r²SCAN gives Sr2GeSe2S2 [Ama2] a volume of 27.2 A^3/atom.

Measurements on Ti2Y2O7 (Fd-3m) find a volume of 11.70 Å³/atom (293 K, diffraction). HSE gives pyrochlore Ti<sub>2</sub>Y<sub>2</sub>O<sub>7</sub> a volume of 11.6 A^3/atom.

r²SCAN+rVV10 gives Zn<sub>2</sub>HgTe<sub>3</sub> [Imm2] a volume of 30.1 A^3/atom.

r²SCAN predicts that Zr2BC [Cmcm] has a volume of 13.5 A^3/atom.